Mo₂Ti₂C₃ in R3m, neutral Mo_Ti defect (site 2 of 2), 28-atom host supercell by GGA-PBEsol -> density of states within about 0.4 eV of the Fermi level 0.494 states/eV per atom
AlIn₃O₆ in R3, neutral V_In defect (site 2 of 3), 40-atom host supercell by PBE+D4 -> net spin moment of the cell 3 μB, largest spin moment on one atom 0.526 μB
beta-SbO2 in C2/c, (001) surface, 3.9 Å film by PBE+D3(BJ) -> work function 6.03 eV
ZrTiVN3 in P3m1 by GGA-PBEsol -> formation energy -1.65 eV per atom
δ-WN in P-6m2, Mo substituting for W, 1 in 18 by GGA-PBEsol -> density of states within about 0.4 eV of the Fermi level 0.507 states/eV per atom
AlGa₃N₄ in Pmc2₁, Mg_Al defect, substituted fraction x = 1/4 by r2SCANh (remark: doubtful) -> net spin moment of the cell 0.003 μB, largest spin moment on one atom 0.004 μB
AgCl in F-43m by PET-OMAD-S (machine-learned potential) -> highest zone-centre vibration of the computed cell 213.5 cm⁻¹
LaSO in Cmce, (110) surface, 8.1 Å film by GGA-PBE -> ionization energy 3.79 eV
SnSi4C5 in R3m, Sb substituting for Si (site 4 of 4), 1 in 28 by GGA-PBE -> calculated widest gap near the Fermi level 0.965 eV, calculated gap between filled and empty levels 0.000 eV
GaB₃P₄ in P4̄3m by GGA-PBE -> Vickers hardness (empirical estimate) 16.59 GPa, longitudinal speed of sound in a polycrystal 9.039 km/s, transverse speed of sound in a polycrystal 5.692 km/s, elastic Debye temperature 777.0 K
LaTe₂ in Pma2, (100) face, film thickness 20.3 Å by BLYP -> work function 4.19 eV
AlGa₅As₆ in R3, S_As defect (site 3 of 4), substituted fraction x = 1/12 by r²SCAN -> substitution energy 0.49 eV
2H-WS₂, sheet, 3 monolayers by rev-vdW-DF2 -> ionization energy 5.43 eV; vs experimental value: WS2 (R3m): ionisation energy = 5.74 eV (film, 1 layer)
CoFeMn in I4mm by PET-OMat-S (machine-learned potential) -> shear modulus (Hill average) 82.07 GPa, Young's modulus (Hill average) 198.5 GPa, elastic constant C11 190.1 GPa, elastic constant C12 84.38 GPa, elastic constant C13 74.97 GPa, elastic constant C33 176.4 GPa
Mg3ZnO4 in Pmmm by GGA-PBEsol -> formation energy -2.42 eV per atom
rock-salt ZnO in Fm-3m, (110) surface, 7.6 Å film by GGA-PBE -> work function 4.93 eV; vs experimental value: ZnO (P63mc): work function = 4.3 eV (approximate, electron transport layer)
Al₂Ru₄NbTi in P4/mmm, neutral V_Al defect (site 1 of 2), 32-atom cell, μi = μi(pure element) by r²SCAN -> formation energy 5.47 eV
WTaS₄ in P6̄m2, neutral W_Ta defect, 24-atom host supercell by PBE+D3(BJ) -> mean outward shift of the defect site's first shell of neighbours -0.030 Å, largest shift of a host atom 0.034 Å
InAl₆GeP₆As₂ in P1, intermediate pair configuration by PBE0 -> calculated widest gap near the Fermi level 1.554 eV, calculated gap between filled and empty levels 0.000 eV, largest spin moment on one atom 0.000 μB
LiRbO in P6₃/mmc, Ni_Li defect, substituted fraction x = 1/8 by RPBE -> net spin moment of the cell 1 μB, largest spin moment on one atom 0.828 μB
InGaAlAs3 in Cm, (010) surface, 8.2 Å film by r²SCAN (remark: doubtful: it includes the strain energy of another functional's geometry) -> surface energy 0.69 J/m²
AgAl3 in C2/m by EAM (force field) -> volume 16.7 Å³ per atom
Sn₂HfS₃Se₃, sheet by LAK (remark: doubtful) -> electron affinity 5.23 eV
SnPbTe₂ in R3̄m, (112̄0) face, film thickness 9.0 Å by WC (remark: doubtful: it includes the strain energy of another functional's geometry) -> surface energy 0.38 J/m²
rocksalt RbCl in Fm3̄m, (001) face, film thickness 13.1 Å by GGA-PBE (remark: doubtful: it includes the strain energy of another functional's geometry) -> surface energy 0.10 J/m²
InAlN2 in P3m1, neutral N vacancy (site 5 of 6), 36-atom cell, from the pure elements by GGA-PBE -> formation energy 1.53 eV
MoW₂Si₆ in C2/m, (001) face, film thickness 8.9 Å by GGA-PBE -> surface energy 2.70 J/m²
TiZrO₄ in Pmc2₁ by B3LYP -> calculated widest gap near the Fermi level 4.613 eV, calculated gap between filled and empty levels 4.613 eV; vs experimental value: TiZrO4 (alloy, Pbcn): band gap = 3.65 eV (diffuse reflectance at room temperature)
SnTiS₃Se in P3m1, neutral Snᵢ defect, 24-atom host supercell by r²SCAN (remark: doubtful: the moment doesn't fit the electron count, so bands are partly filled on this k-mesh) -> net spin moment of the cell 1.46 μB, largest spin moment on one atom 0.462 μB
Al₄PtCoRu₂ in P4/mmm by GGA-PBEsol (remark: without LO-TO splitting) -> highest zone-center phonon 405 cm⁻¹
Au₅Li₂ in C2/m by GGA-PBEsol -> calculated band gap 0.00 eV
PtK₂Cl₄ in P4/mmm, Sb_Pt defect, substituted fraction x = 1/4 by GGA-PBEsol -> net spin moment of the cell 1 μB, largest spin moment on one atom 0.269 μB